First-principles data

Hf4MoPd [P4/mmm]
functional: anisotropic Eliashberg theory in PBEsol
superconducting critical temperature T_c (anisotropic Migdal–Eliashberg): 7.9 K

Pb₃Bi [No. 63]
functional: anisotropic Eliashberg theory in PBEsol
superconducting critical temperature T_c (anisotropic Migdal–Eliashberg): 5.1 K
experiment: Pb0.75Bi0.25 (alloy, amorphous): superconducting temperature 6.9 K (film)

Zr₄RhCu [No. 97]
functional: anisotropic Eliashberg theory in PBEsol
superconducting critical temperature T_c (anisotropic Migdal–Eliashberg): 7.4 K

rock-salt YS [Fm-3m]
functional: anisotropic Eliashberg theory in PBEsol
superconducting critical temperature T_c (anisotropic Migdal–Eliashberg): 2.9 K
experiment: superconducting temperature 1.9 K (NaCl type)

YIrP [No. 194]
functional: anisotropic Eliashberg theory in PBEsol
superconducting critical temperature T_c (anisotropic Migdal–Eliashberg): 7.4 K

rock-salt lanthanum monobismuthide
functional: anisotropic Eliashberg theory in PBEsol
superconducting critical temperature T_c (anisotropic Migdal–Eliashberg): 0.0 K

CuAu₅ [No. 123]
functional: anisotropic Eliashberg theory in PBEsol
superconducting critical temperature T_c (anisotropic Migdal–Eliashberg): 0.0 K

TcBe₂ [No. 194]
functional: anisotropic Eliashberg theory in PBEsol
superconducting critical temperature T_c (anisotropic Migdal–Eliashberg): 1.3 K

ScZrMoAl₃ [No. 166]
functional: anisotropic Eliashberg theory in PBEsol
superconducting critical temperature T_c (anisotropic Migdal–Eliashberg): 0.2 K

SrTl₃ [No. 194]
functional: anisotropic Eliashberg theory in PBEsol
superconducting critical temperature T_c (anisotropic Migdal–Eliashberg): 2.8 K

Ca₃GeN [No. 221]
functional: anisotropic Eliashberg theory in PBEsol
superconducting critical temperature T_c (anisotropic Migdal–Eliashberg): 0.5 K

LaRhGe₂ [No. 63]
functional: anisotropic Eliashberg theory in PBEsol
superconducting critical temperature T_c (anisotropic Migdal–Eliashberg): 1.5 K

CuAl4 [P4/mcc]
functional: anisotropic Eliashberg theory in PBEsol
superconducting critical temperature T_c (anisotropic Migdal–Eliashberg): 3.1 K

LaTh₂ [No. 164]
functional: anisotropic Eliashberg theory in PBEsol
superconducting critical temperature T_c (anisotropic Migdal–Eliashberg): 6.1 K

Ag₂Cd [No. 63]
functional: anisotropic Eliashberg theory in PBEsol
superconducting critical temperature T_c (anisotropic Migdal–Eliashberg): 0.0 K

PdH [P3m1]
functional: anisotropic Eliashberg theory in PBEsol
superconducting critical temperature T_c (anisotropic Migdal–Eliashberg): 2.3 K
experiment: PdH (Fm-3m): superconducting temperature 8.8 K

LiScSiAs [P4/nmm]
functional: anisotropic Eliashberg theory in PBEsol
superconducting critical temperature T_c (anisotropic Migdal–Eliashberg): 5.4 K

PaN2 [Fm-3m]
functional: anisotropic Eliashberg theory in PBEsol
superconducting critical temperature T_c (anisotropic Migdal–Eliashberg): 1.4 K

In₅Sb [No. 12]
functional: anisotropic Eliashberg theory in PBEsol
superconducting critical temperature T_c (anisotropic Migdal–Eliashberg): 3.6 K

TaWC [P3m1]
functional: anisotropic Eliashberg theory in PBEsol
superconducting critical temperature T_c (anisotropic Migdal–Eliashberg): 0.0 K

BaPdPtZn₂ [No. 107]
functional: anisotropic Eliashberg theory in PBEsol
superconducting critical temperature T_c (anisotropic Migdal–Eliashberg): 0.0 K

La₃Y₂C [No. 194]
functional: anisotropic Eliashberg theory in PBEsol
superconducting critical temperature T_c (anisotropic Migdal–Eliashberg): 4.0 K

ThSbTe [P4/nmm]
functional: anisotropic Eliashberg theory in PBEsol
superconducting critical temperature T_c (anisotropic Migdal–Eliashberg): 0.0 K

In₂Te [No. 164]
functional: anisotropic Eliashberg theory in PBEsol
superconducting critical temperature T_c (anisotropic Migdal–Eliashberg): 1.1 K